First-principles data

r2SCAN+U run on CoTe2O5 (P-42_1m) finished: theoretical Eg (direct) = 2.94 eV
HSEsol run on RaBaTi2Se6 (Pmn2_1) finished: ΔHf = -1.72 eV per atom
r2SCAN+U run on Co2BO4 (Imma) finished: average volume per atom = 8.3 Å3/atom
r2SCAN run on Mn2Ru (Pnma) finished: ρ = 8.45 g cm⁻³, energy above the lowest-energy combination of other phases = 14 meV/atom, cohesive energy (E_coh) = 4.38 eV per atom, density of states at the Fermi level = 0.48 per eV per atom
r2SCAN+U run on Mn3Fe2O2F8 (P-42_1m) finished: average volume per atom = 12.2 Å3/atom
r2SCAN+rVV10 run on EuGaF5 (P2_1) finished: ΔHf = -3.47 eV per atom
r2SCANh run on CuPS3 (C222_1) finished: theoretical band gap = 2.26 eV; vs experimental value: CuPS3 (P42/mnm): band gap = 2.2 eV (298 K, UV-vis diffuse reflectance)
HSE06 run on RbNaPdH2 (Cmcm) finished: theoretical Eg (direct) = 0.55 eV
an optimally tuned hybrid (PBE-based, with a spin-orbit correction) run on RbAs (P2_12_12_1) finished: theoretical smallest vertical gap minus fundamental gap at the optimally tuned hybrid level = 0.00 eV
r2SCAN run on K3NiO2 (P4/mmm) finished: theoretical band gap = 0.00 eV
r2SCAN+rVV10 run on Li2Mn2PN (P4mm) finished: maximum atomic magnetic moment μ_max = 3.44 μ_B, μ0M = 0.00 T, magnetic energy difference ΔE = E_other − EFM (lowest-energy other order) = -610 meV per magnetic atom
r2SCAN run on Rb2MgPb (P4/nmm) finished: ΔHf = -0.18 eV per atom
r2SCAN+U run on BiMnO3 (R-3) finished: average volume per atom = 12.4 Å3/atom
r2SCAN run on K3O(OH) (R3c) finished: ρ = 2.33 g cm⁻³, energy above the lowest-energy combination of other phases = 37 meV/atom, cohesive energy (E_coh) = 3.03 eV per atom
HSEsol run on TlAlI4 (Pmn2_1) finished: theoretical band gap = 3.83 eV
r2SCAN+rVV10 run on RbLa2F7 (P-3m1) finished: average volume per atom = 15.8 Å3/atom
r2SCAN+D4 run on mercuric iodide (HgI2) (C2/m) finished: ΔHf = -0.34 eV per atom; vs experimental value: HgI2 (tetragonal, P42/nmc): formation enthalpy = -105.4 kJ/mol (298 K)
HSEsol run on potassium triselenide (K2Se3) (Cmc2_1) finished: theoretical Eg (direct) = 1.65 eV, ρ = 3.52 g cm⁻³, energy above the lowest-energy combination of other phases = -33 meV/atom; vs experimental value: density = 3.31 g/cm³ (directly measured, not X-ray density)
r2SCAN+rVV10 run on NaCaBi (F-43m) finished: ρ = 4.40 g cm⁻³, energy above the lowest-energy combination of other phases = 27 meV/atom, cohesive energy (E_coh) = 2.78 eV per atom
r2SCAN run on MnBe4Al (F-43m) finished: maximum atomic magnetic moment μ_max = 2.87 μ_B, μ0M = 0.00 T, magnitude of the spin polarisation P at the Fermi energy = 0.0 %, magnetic energy difference ΔE = E_other − EFM (lowest-energy other order) = -159 meV per magnetic atom
r2SCAN run on Ba2SnWO6 (R3) finished: ΔHf = -2.51 eV per atom
r2SCAN run on ZrNbSi (Pnma) finished: ρ = 6.50 g cm⁻³, energy above the lowest-energy combination of other phases = -51 meV/atom, cohesive energy (E_coh) = 6.41 eV per atom, density of states at the Fermi level = 0.56 per eV per atom
r2SCAN+rVV10 run on BeHCl (P2_1/c) finished: ρ = 1.73 g cm⁻³, energy above the lowest-energy combination of other phases = 22 meV/atom, cohesive energy (E_coh) = 3.39 eV per atom
r2SCAN+U run on LiFe2VO6 (R3) finished: maximum atomic magnetic moment μ_max = 3.91 μ_B, μ0M = 0.00 T, magnetic energy difference ΔE = E_other − EFM (lowest-energy other order) = -34 meV per magnetic atom
PBE run on CaLa2C (R-3m) finished: average volume per atom = 31.1 Å3/atom
r2SCAN+rVV10 run on Hf2BF2 (P-3m1) finished: ρ = 10.37 g cm⁻³, energy above the lowest-energy combination of other phases = 105 meV/atom, cohesive energy (E_coh) = 6.57 eV per atom, density of states at the Fermi level = 0.20 per eV per atom
r2SCAN run on Na2ZnGe (P6_3/mmc) finished: ρ = 3.56 g cm⁻³, cohesive energy (E_coh) = 2.07 eV per atom, density of states at the Fermi level = 0.06 per eV per atom
r2SCAN+rVV10 run on MgSe2I (P2) finished: ρ = 4.40 g cm⁻³, energy above the lowest-energy combination of other phases = 93 meV/atom, cohesive energy (E_coh) = 2.91 eV per atom
HSEsol run on K2TiTeS2 (Cmcm) finished: theoretical band gap = 1.37 eV
r2SCAN run on sodium bromate (NaBrO3) (P2_13) finished: ρ = 3.38 g cm⁻³, energy above the lowest-energy combination of other phases = 127 meV/atom, cohesive energy (E_coh) = 2.80 eV per atom; vs experimental value: density = 3.34 g/cm³ (290.7 K)
HSE06 run on Ba2ZnTeO6 (Fm-3m) finished: theoretical Eg (direct) = 2.62 eV
r2SCAN+rVV10 run on Si2O3ClF (P3) finished: theoretical difference between the minimum direct gap and the fundamental band gap of the freestanding monolayer = 0.00 eV, depth of the highest occupied state below the vacuum level in an isolated layer = 8.90 eV, vacuum-level shift from one side of a freestanding layer to the other = 0.48 eV, theoretical band gap shift of the free-standing single layer relative to the bulk = 0.52 eV, net sheet magnetisation of a free-standing layer = 0 μB per nm²